Computed values

According to r²SCAN, BaHfF<sub>6</sub> (barium hexafluorohafnate) (space group P4<sub>2</sub>/mcm) has a ΔH<sub>f</sub> of -4.15 eV per atom.
According to r²SCAN, Sr<sub>5</sub>Cr<sub>4</sub>O<sub>9</sub> (space group Immm) has a crystal density of 5.23 g/cm^3.
At the r2SCAN+rVV10 level, CdTa<sub>2</sub>S<sub>4</sub> (space group P3m1) shows a net magnetization of 0.00 μB/atom.
According to r2SCAN+rVV10, Lu<sub>3</sub>Zn<sub>2</sub>P<sub>3</sub>S<sub>2</sub> (space group R3m) has a modulus of rigidity (G) of 48 GPa and an E-modulus of 123 GPa.
At the r2SCAN+rVV10 level, Ca(OH)<sub>2</sub> (hydrated lime) (space group Pca2<sub>1</sub>) shows a mean atomic volume of 9.3 Å^3/atom. Measurements on Ca(OH)2 (P-3m1) find a volume of 10.96 Å³/atom (298 K, diffraction).
According to r2SCAN+rVV10, NaCrP2S6 (space group C2/c) has a mean atomic volume of 21.8 Å^3/atom.
At the PBE level, plumboselite (Pb<sub>3</sub>O<sub>2</sub>(SeO<sub>3</sub>)) (space group Cmc2<sub>1</sub>) shows a crystal density of 7.20 g/cm^3 and a cohesive energy of the solid of 4.08 eV per atom. As measured, Pb3O2(SeO3) (Cmc21) has a density of 7.98 g/cm³ (orthorhombic, single crystal, calculated from X-ray cell).
At the r²SCAN level, LuAcWO<sub>6</sub> (space group P6<sub>3</sub>22) shows a net magnetization of 0.00 μB/atom.
According to r²SCAN, LiTlGeCl<sub>4</sub> (space group Cc) has a mean atomic volume of 26.9 Å^3/atom.
At the PBE level, WS<sub>2</sub> (tungsten disulphide) (space group P31m) shows a ΔH<sub>f</sub> of -0.72 eV per atom. In experiments on WS2 (hexagonal, P63/mmc), the formation enthalpy is -259.4 kJ/mol (298 K).
At the LDA level, Li<sub>2</sub>Ti<sub>2</sub>O<sub>5</sub> (lithium dititanate) (space group P2/m) shows a mean atomic volume of 9.3 Å^3/atom.
At the r²SCAN level, ZnMnF<sub>5</sub> (space group P-1) shows a crystal density of 4.14 g/cm^3, an E<sub>compound</sub> − E<sub>competing</sub> phases of 69 meV atom⁻¹ and a cohesive energy of the solid of 3.97 eV per atom.
At the HSE06 level, SnSb<sub>2</sub>O<sub>6</sub> (space group P-31m) shows a mean atomic volume of 14.4 Å^3/atom.
According to r2SCAN+rVV10, Ag<sub>2</sub>TiCl<sub>6</sub> (space group R-3) has a ΔH<sub>f</sub> of -1.34 eV per atom.
At the r2SCAN+rVV10 level, K<sub>3</sub>Au<sub>3</sub>PbPo (space group R3m) shows a crystal density of 7.67 g/cm^3, an E<sub>compound</sub> − E<sub>competing</sub> phases of 122 meV atom⁻¹ and a cohesive energy of the solid of 2.90 eV per atom.
According to HSE06, Ta<sub>4</sub>O<sub>7</sub>Cl<sub>5</sub> (space group Pmmm) has a calculated E<sub>gap</sub> of 1.74 eV.
According to r²SCAN, GdCo2P2 (space group I4/mmm) has a modulus of rigidity (G) of 108 GPa and an E-modulus of 262 GPa.
At the r²SCAN level, LiTl(CO3)2 (space group R-3) shows a bulk modulus B<sub>0</sub> of 71 GPa.
According to r2SCANh, Sr<sub>2</sub>ZnH<sub>6</sub> (space group Fm-3m) has a mean atomic volume of 11.8 Å^3/atom.
According to r2SCAN+U, Cd<sub>4</sub>CoI<sub>10</sub> (space group I-4) (substrate: InSb(001)) has a strain ε at the optimal simple lattice match with InSb(001) of 8.8 %, a lattice mismatch strain on InSb(001) (best symmetry-preserving match) of 8.8 %, an ε<sub>misfit</sub> for the best simple lattice match to InSb(001) without symmetry breaking of 8.8 % and a minimum coincidence cell area A<sub>min</sub> on InSb(001) for misfit up to 2% of 107 Å².
According to r²SCAN, U<sub>7</sub>Si<sub>2</sub>P (space group Cm) (remark: the magnetic order is undecided) has a net magnetization of 0.55 μB/atom.
According to r²SCAN, URuSi (space group Pnma) has a mean atomic volume of 17.7 Å^3/atom.
According to r2SCAN+D4, (NS<sub>2</sub>F<sub>4</sub>)(AsF<sub>6</sub>) (space group P1) has a mean atomic volume of 14.5 Å^3/atom. As measured, (NS2F4)(AsF6) (Pbca) has a volume of 15.87 Å³/atom (diffraction).
According to r2SCAN+rVV10, Cs<sub>2</sub>NaTlF<sub>6</sub> (space group Fm-3m) has a modulus of rigidity (G) of 23 GPa and an E-modulus of 60 GPa.